Computed values

Compound  Symmetry  System  Functional  Remark  Result  experimental value
Ba4SSe3  P4/mmm  lattice parameters set to Sr4SSe3 values  DD-RSH-CAM  -  theoretical smallest direct gap 2.982 eV  -
Hg4Mg2SeS5  Cm  -  PBEsol  doubtful  mean electronic relative permittivity 7.660; long-wavelength refractive index (mean over directions) 2.768  -
SnSe2  I-42d  uniaxial strain ∥ [110]: -3%  HSE06  -  mean transverse strain 0.647 %  -
Nb3Mo3IrAl  R3  -  r²SCAN+SOC  -  volume 16.2 Å³ per atom  -
Ru2LaSb2  I4/mmm  -  r2SCAN  -  volume 22.0 Å³ per atom  -
AlCuCsF6  C2  lattice parameters set to CsAgAlF6 values  SevenNet-0 (machine-learned potential)  without LO-TO splitting  top optical phonon 569 cm⁻¹  -
ZrNaCsF6  P312  -  r2SCAN  -  bulk modulus 21 GPa  -
Al2CuLiO4  R-3m  2/2 superlattice  LDA  doubtful: it includes the strain energy of another functional's geometry  energy of formation -2.60 eV per atom  -
Au2YSi2  I4/mmm  -  HSEsol  -  density of states within about 0.2 eV of the Fermi level 0.189 states/eV per atom  -
Mo2YLaB2N2  P4mm  -  rev-vdW-DF2  doubtful: it includes the strain energy of another functional's geometry  energy of formation -0.94 eV per atom  -
In3PdCu2Y3  P-62m  -  PET-MAD-S 1.6 (machine-learned potential)  doubtful: it relaxed to a cell whose proportions differ from the given one's by over 8%  shear modulus (Hill average) 32.97 GPa; Young's modulus (Hill average) 86.28 GPa; elastic constant C11 117.8 GPa; elastic constant C12 37.79 GPa; elastic constant C13 69.29 GPa; elastic constant C33 87.37 GPa  -
Al2Zn4Ba2SiGe  Amm2  -  r2SCAN  -  energy of formation -0.33 eV per atom  -
TiZr3O8  P-43m  +1.6% equibiaxial strain in (001)  r2SCAN  -  density 5.586 g/cm³; mean distance to the nearest neighbour 1.998 Å; shortest distance from O to its first shell of neighbours 1.861 Å; longest distance from O to its first shell of neighbours 2.133 Å; strain normal to the (001) plane -1.111 %  -
karrooite (Ti2MgO5)  Cmcm  -  PBEsol  without LO-TO splitting  top optical phonon 776 cm⁻¹  highest zone-centre phonon = 784 cm⁻¹ (at room temperature, by Raman spectroscopy, on a powder)
Ba2N2F  C2/c  -  OFR2  doubtful: it includes the strain energy of another functional's geometry  energy of formation -1.67 eV per atom  -
Ga3InN4  Amm2  -1% equibiaxial strain in (001)  DD-r²SCANH  -  theoretical smallest direct gap 2.081 eV  In0.25Ga0.75N (alloy, wurtzite, P63mc): band gap = 2.71 eV (film, spectroscopic ellipsometry)
RhV  Cmmm  uniaxial strain ∥ [001]: +1.6%  r2SCAN  -  density of states within about 0.2 eV of the Fermi level 0.563 states/eV per atom; mean Fermi velocity 3.047 10⁵ m/s; energy relative to the unstrained cell 3.253 meV/atom; uniaxial stress, positive in tension 4.749 GPa  -
Zn7S3Te4  Imm2  -  r2SCAN  -  mean electron mass 0.15 electron masses  -
Ga3Ni6NbHf2  Immm  -  r2SCAN  -  energy of formation -0.49 eV per atom  -
VRuPt2  P4/mmm  on the lattice of VFePt2  r2SCAN  -  density of states within about 0.2 eV of the Fermi level 0.989 states/eV per atom; mean Fermi velocity 3.084 10⁵ m/s  -
Zn2Au4YLa5  I4mm  -  r²SCAN+SOC  -  volume 26.0 Å³ per atom  -
InSiTe2S  C2  at 0.5 GPa  HSE06+D3(BJ)  -  theoretical band gap 0.91 eV  -
ZnHgSeTe  P3m1  +3% biaxial strain in the (001) plane  PBEsol  -  lowest optical phonon at the zone centre (negative if imaginary) 21.21 cm⁻¹  -
Al2In2Te3S3  Cm  -  r²SCAN+D3(BJ)  -  density 4.543 g/cm³; mean distance to the nearest neighbour 2.471 Å; lattice constant a 13.76 Å; lattice constant b 3.915 Å; lattice constant c 10.48 Å; β of the conventional cell 99.21 °  -
SrCaO2  P4/nmm  4 + 4 superlattice  PBEsol+D3(BJ)  doubtful: it includes the strain energy of another functional's geometry  energy of formation -3.01 eV per atom  -
ZrCdCu2S2Se2  Fmm2  -  HSE06  -  theoretical smallest direct gap 1.995 eV; hole mass (harmonic mean over directions) 1.025 m_e  -
Ga3InP3As  P3m1  -  PET-MAD-S 1.6 (machine-learned potential)  -  energy of formation -0.43 eV per atom  -
Ti3B4  Immm  -  HSE03  -  volume 9.6 Å³ per atom  -
Zr2YN3  I4/mmm  +0.5% equibiaxial strain in (001)  r2SCAN  -  strain normal to the (001) plane -0.223 %  -
Hf2VS3Se3  P3m1  -  rVV10  -  net moment 0.12 μB per atom  -
Au2GaAlO4  P-6m2  -  TASK  -  hole mass (harmonic mean over directions) 0.567 m_e  -
Ru3WSi4  R3  -  HISS  -  volume 13.0 Å³ per atom  -